[r2SCAN+rVV10] Gd3N2Br3 (P21/m): maximum local magnetic moment = 6.88 Bohr magnetons, spontaneous magnetization = 0.00 T, ferromagnetic stabilization energy relative to the lowest competing magnetic order = -2 meV per magnetic atom
[r2SCAN] LiCrH2 (C2/m): maximum local magnetic moment = 2.73 Bohr magnetons, spontaneous magnetization = 0.00 T, magnitude of the spin polarization at the Fermi level = 0.0 %, ferromagnetic stabilization energy relative to the lowest competing magnetic order = -403 meV per magnetic atom
[r2SCAN+U] Ge2LiO6V (C2/c, #15): maximum local magnetic moment = 1.51 Bohr magnetons, spontaneous magnetization = 0.00 T, ferromagnetic stabilization energy relative to the lowest competing magnetic order = -24 meV per magnetic atom; vs measured: Ge2LiO6V (monoclinic pyroxene, antiferromagnetic, P21/c): ordered moment 1.14 μB (powder, for V, neutron scattering)
[r2SCAN] GdN3Se (Pm-3m): maximum local magnetic moment = 6.95 Bohr magnetons, spontaneous magnetization = 1.41 T, magnitude of the spin polarization at the Fermi level = 6 %, ferromagnetic stabilization energy relative to the lowest competing magnetic order = 4 meV per magnetic atom
[r2SCAN] Co3Fe (Fm-3m, #225): maximum local magnetic moment = 2.94 Bohr magnetons, spontaneous magnetization = 2.24 T, magnitude of the spin polarization at the Fermi level = 71 %, ferromagnetic stabilization energy relative to the lowest competing magnetic order = 267 meV per magnetic atom
[r2SCAN] B4GdSc (P6/mmm, #191): maximum local magnetic moment = 7.10 Bohr magnetons, spontaneous magnetization = 1.28 T, magnitude of the spin polarization at the Fermi level = 14 %, ferromagnetic stabilization energy relative to the lowest competing magnetic order = 1 meV per magnetic atom
[r2SCAN+U] Rb9Ni8O17 (Imm2): maximum local magnetic moment = 0.92 Bohr magnetons, spontaneous magnetization = 0.15 T, ferromagnetic stabilization energy relative to the lowest competing magnetic order = 1 meV per magnetic atom
[r2SCAN+rVV10] CdCl2-type Cl2Co (R-3m, #166): maximum local magnetic moment = 2.60 Bohr magnetons, spontaneous magnetization = 0.00 T, ferromagnetic stabilization energy relative to the lowest competing magnetic order = -1 meV per magnetic atom; vs measured: ordered moment 3.1 μB (rhombohedral, for Co, neutron diffraction)
[r2SCAN+rVV10] Ca2Mn6P6Sr (R-3, #148): maximum local magnetic moment = 3.83 Bohr magnetons, spontaneous magnetization = 0.00 T, ferromagnetic stabilization energy relative to the lowest competing magnetic order = -403 meV per magnetic atom
[r2SCAN+rVV10] Br6Ni2Y (P-31m, #162) (remark: the magnetic order is undecided): maximum local magnetic moment = 1.28 Bohr magnetons, spontaneous magnetization = 0.15 T, magnitude of the spin polarization at the Fermi level = 100 %, ferromagnetic stabilization energy relative to the lowest competing magnetic order = 3 meV per magnetic atom
[r2SCAN] B2CrO6Sc (R-3, #148): maximum local magnetic moment = 2.46 Bohr magnetons, spontaneous magnetization = 0.37 T, ferromagnetic stabilization energy relative to the lowest competing magnetic order = 0.0 meV per magnetic atom
[r2SCAN+U] F6KMnW (Pmmm, #47): maximum local magnetic moment = 4.23 Bohr magnetons, spontaneous magnetization = 0.00 T, ferromagnetic stabilization energy relative to the lowest competing magnetic order = -21 meV per magnetic atom
[r2SCAN] PaTiU (P-6m2, #187) (remark: the magnetic order is undecided): maximum local magnetic moment = 0.58 Bohr magnetons, spontaneous magnetization = 0.09 T, magnitude of the spin polarization at the Fermi level = 8 %, ferromagnetic stabilization energy relative to the lowest competing magnetic order = 3 meV per magnetic atom
[r2SCAN] CuO8Pt5 (P-4m2, #115) (remark: the magnetic order is undecided): maximum local magnetic moment = 0.25 Bohr magnetons, spontaneous magnetization = 0.06 T, magnitude of the spin polarization at the Fermi level = 39 %
[r2SCAN] Fe4N5Zr (I-4m2, #119): maximum local magnetic moment = 3.21 Bohr magnetons, spontaneous magnetization = 0.00 T, magnitude of the spin polarization at the Fermi level = 0.0 %
[r2SCAN+U] LiMgO4VZn (P4_1, #76) (remark: the magnetic order is undecided): maximum local magnetic moment = 1.53 Bohr magnetons, spontaneous magnetization = 0.31 T, ferromagnetic stabilization energy relative to the lowest competing magnetic order = 0.0 meV per magnetic atom
[r2SCAN] Be2C2U (P-3m1, #164): maximum local magnetic moment = 1.47 Bohr magnetons, spontaneous magnetization = 0.00 T, magnitude of the spin polarization at the Fermi level = 0.0 %, ferromagnetic stabilization energy relative to the lowest competing magnetic order = -6 meV per magnetic atom
[r2SCAN] C2FeO6Rb (R-3m, #166): maximum local magnetic moment = 3.95 Bohr magnetons, spontaneous magnetization = 0.00 T, ferromagnetic stabilization energy relative to the lowest competing magnetic order = -48 meV per magnetic atom
[r2SCAN+U] BaCo4O7Ti (F-43m, #216): maximum local magnetic moment = 2.36 Bohr magnetons, spontaneous magnetization = 0.00 T, ferromagnetic stabilization energy relative to the lowest competing magnetic order = -92 meV per magnetic atom
[r2SCAN] YbNi4Au (F-43m) (remark: the magnetic order is undecided): maximum local magnetic moment = 0.53 Bohr magnetons, spontaneous magnetization = 0.32 T, magnitude of the spin polarization at the Fermi level = 86 %, ferromagnetic stabilization energy relative to the lowest competing magnetic order = 3 meV per magnetic atom
[r2SCAN+rVV10] Ni2SiV3 (Fd-3m, #227): maximum local magnetic moment = 1.22 Bohr magnetons, spontaneous magnetization = 0.79 T, magnitude of the spin polarization at the Fermi level = 16 %, ferromagnetic stabilization energy relative to the lowest competing magnetic order = 33 meV per magnetic atom
[r2SCAN+rVV10] F4Mn (Fdd2, #43) (remark: the magnetic order is undecided): maximum local magnetic moment = 2.31 Bohr magnetons, spontaneous magnetization = 0.57 T, ferromagnetic stabilization energy relative to the lowest competing magnetic order = 0.1 meV per magnetic atom
[r2SCAN+rVV10] FeCoPt2 (Imm2): maximum local magnetic moment = 3.38 Bohr magnetons, spontaneous magnetization = 1.28 T, magnitude of the spin polarization at the Fermi level = 42 %, ferromagnetic stabilization energy relative to the lowest competing magnetic order = 40 meV per magnetic atom
[r2SCAN+U] NiO5PV (C2/c, #15): maximum local magnetic moment = 1.72 Bohr magnetons, spontaneous magnetization = 0.53 T, ferromagnetic stabilization energy relative to the lowest competing magnetic order = 3 meV per magnetic atom
[r2SCAN] GaNi2O4 (Fd-3m, #227): maximum local magnetic moment = 1.33 Bohr magnetons, spontaneous magnetization = 0.51 T, magnitude of the spin polarization at the Fermi level = 100 %, ferromagnetic stabilization energy relative to the lowest competing magnetic order = 6 meV per magnetic atom
[r2SCAN+rVV10] NbSeI (R3m) (remark: the magnetic order is undecided): maximum local magnetic moment = 0.44 Bohr magnetons, spontaneous magnetization = 0.07 T, ferromagnetic stabilization energy relative to the lowest competing magnetic order = 0.0 meV per magnetic atom
[r2SCAN+U] MnNa2O4Si (Pc, #7): maximum local magnetic moment = 4.04 Bohr magnetons, spontaneous magnetization = 0.00 T, ferromagnetic stabilization energy relative to the lowest competing magnetic order = -1 meV per magnetic atom
[r2SCAN] Ba2YCu3O8 (P4/mmm): maximum local magnetic moment = 0.50 Bohr magnetons, spontaneous magnetization = 0.00 T, magnitude of the spin polarization at the Fermi level = 0.0 %, ferromagnetic stabilization energy relative to the lowest competing magnetic order = -19 meV per magnetic atom
[r2SCAN] tetragonal Mn2B (I4/mcm): maximum local magnetic moment = 2.13 Bohr magnetons, magnitude of the spin polarization at the Fermi level = 0.0 %
[PBE] BFeTa (P-62m, #189): maximum local magnetic moment = 0.90 Bohr magnetons, spontaneous magnetization = 0.07 T, magnitude of the spin polarization at the Fermi level = 5 %, ferromagnetic stabilization energy relative to the lowest competing magnetic order = -10 meV per magnetic atom
[r2SCAN+U] FeO6Pb2Re (P4/mmm, #123): maximum local magnetic moment = 3.92 Bohr magnetons, spontaneous magnetization = 0.00 T, magnitude of the spin polarization at the Fermi level = 0.0 %, ferromagnetic stabilization energy relative to the lowest competing magnetic order = -4.1 meV per magnetic atom
[r2SCAN] AgF3Mn (R-3c, #167): maximum local magnetic moment = 4.21 Bohr magnetons, spontaneous magnetization = 0.00 T, ferromagnetic stabilization energy relative to the lowest competing magnetic order = -40 meV per magnetic atom